Na5CuO2(OH)2 (Pnma): theory against experiment

Volume
- calculated, r²SCAN: 13.02 Å³/atom
- measured: 13.54 Å³/atom (diffraction)